At the DFT (r2SCAN) level, the (10-10) surface of Tb2CTe in No. 194 shows a surface energy per unit area of 0.75 J m-2. According to Boltzmann equation in r²SCAN+rVV10, In5SnSb3Te in No. 1 has a relative coherence contribution to the lattice thermal conductivity at room temperature (BTE, r2SCAN) of 1.87 % and a r2SCAN+vdW average phonon linewidth-to-frequency ratio at room temperature of 1.4 %. According to r²SCAN+rVV10, sulvanite-type copper niobium selenide has an E_form of -0.58 eV atom⁻¹. At the r²SCAN+U level, MnAsO4·H2O in C2/c shows a volume per atom of 10.7 Å3/atom. In the lab, it shows a volume of 9.94 Å³/atom (4 K, diffraction).